First-principles data

We ran DFT-LDA on AlBN2 [P-6m2] (under an applied pressure of 2 GPa) and found that its calculated bandgap energy is 2.04 eV.
When SnGeO4 [Cmmm] (+3% biaxial strain in the (010) plane) is calculated with rigid-ion Morse (force field), the strain energy is 35.87 meV per atom and the mean in-plane stress (negative in compression) is 16.86 GPa.
When an atomically thin sheet of VSnSe4 (uniaxial strain of -2% parallel to the shortest primitive vector) is calculated with DFT (PBE), the magnetic moment is 0.03 μB/atom.
When Cs2Na2Sb2O5 [Cm] is calculated with DFT (PBE), the mh* (harmonic average over directions) is 2.634 m_0.
We ran MEAM (force field) on Mn3Fe5 [Cmm2] and found that its volume per atom is 12.0 Å3/atom.
We ran DFT (PBE) on Pt3NiSi4 [Pm] and found that its N(E) within ~0.2 eV of EF is 0.262 states/eV per atom.
When NaSb [P21/c] (-3% [100] uniaxial strain) is calculated with DFT (PBE), the volume per atom is 30.1 Å3/atom. Experiment gives unstrained NaSb (P21/c) a volume of 29.80 Å³/atom (diffraction).
When hafnium germanate [Cmmm] is calculated with DFT (PBEsol), the bulk modulus B is 228 GPa. Experiment gives HfGeO4 (I41/a) a bulk modulus of 242 GPa.